compound	symmetry	system	theory	remark	atomic volume [Å³ per atom]	experimental value
RbTaO3 (rubidium tantalate)	R-3, no. 148	-	LDA	-	15.4	RbTaO3 (C2/m): volume 16.53 Å³/atom (diffraction)
Ag2ZnSnS4 (silver zinc tin sulfide)	I-42m, no. 121	-	PBEsol	-	22.2	-
As1 P1 S4 Sc6	C2/m, no. 12	-	r2SCAN+rVV10	-	18.2	-
chalcopyrite ZnGeSb2	-	biaxial ε∥ = -1.5%, (001) plane	r²SCAN	-	28.0	-
BaAu2Ge2	I4/mmm	-	HSE06	-	22.8	-
Be4 S2 Se3 Zn1	Imm2, no. 44	-	PET-MAD-S 1.6 (machine-learned potential)	-	17.0	-
Ca5TeSe4	Immm	at 1.5 GPa	BLYP	-	27.9	-
chalcopyrite magnesium silicon nitride	-	biaxial ε∥ = +1%, (001) plane	r²SCAN	-	10.6	-
ZrS3	P21/m	+1.5% uniaxial strain along [010]	LDA	-	19.6	-
In2 S1 Se5 Y2	Cm, no. 8	-1.5% uniaxial deformation along [001]	LDA	-	26.5	-
Br2 Cl2 Hg1 Na2	Cmmm, no. 65	-	PBEsol	-	26.7	-
BaSnF6 (barium hexafluorostannate)	R-3m, no. 166	+1% uniaxial deformation along [11-20]	SevenNet-0 (machine-learned potential)	-	16.0	-
Al1 Cu1 Ru2	Pmmm, no. 47	-	r²SCAN	-	13.0	-
H6 Na2 Pd1	Fm-3m, no. 225	-	PET-OMAD-S (machine-learned potential)	-	10.6	-
Al1 Cu1 Hg2 S3 Te1	P1, no. 1	-	MACE-MPA-0 (machine-learned potential)	-	24.9	-
Cl1 F6 Li1	R-3, no. 148	-	HSE06	doubtful: it relaxed to a cell whose proportions differ from the given one's by over 8%	14.5	-
Al1 In1 Zr2	P4/mmm, no. 123	biaxial ε∥ = +1%, (100) plane	SCAN	-	20.7	-
Ga2AlAs2Sb5	R3m	-	HSE06	-	29.9	-
Ag1 As1 O4 Zn1	I-4, no. 82	-	r²SCAN	-	14.6	-
Ru1 Ti1	Pnma, no. 62	-	vdW-DF-cx	-	14.6	Ru1 Ti1 (Pm-3m): volume 14.47 Å³/atom (diffraction)
Cu1 In1 Sc1	P63/mmc, no. 194	-	LDA	-	17.4	-
Ga1 Rh1 S1	Pmn21, no. 31	+2% uniaxial deformation along [010]	HSE06	-	16.2	-
As1 Ba2 O4 S2 Sc1	I4/mmm, no. 139	-	r²SCAN	-	16.6	-
H6 Li2 Mg1 Zn1	R3, no. 146	at 6 GPa	PBEsol	-	7.8	-
K1 O2 Sr1 Tl1	C2/m, no. 12	-	r2SCAN+D3(BJ)	-	20.6	-
FeCo2AlC	P4/mmm	-2% biaxial strain in the (100) plane	r²SCAN	-	10.2	-
CoGaSn	F-43m	-	r²SCAN	-	16.9	-
PtSSe	P-3m1	-	LDA	doubtful: it relaxed to a cell whose proportions differ from the given one's by over 8%	17.9	-
ScAgAl	P-6m2	-	optB88-vdW	-	18.9	-
Sc6CuAuIn4	I4/mmm	-	HSE12	-	21.1	-
Sn4SSe2Te	P2/m	-	HISS	-	27.7	-
In1 Li1 Mn2 Sn2	Imma, no. 74	-	BEEF-vdW	-	21.3	-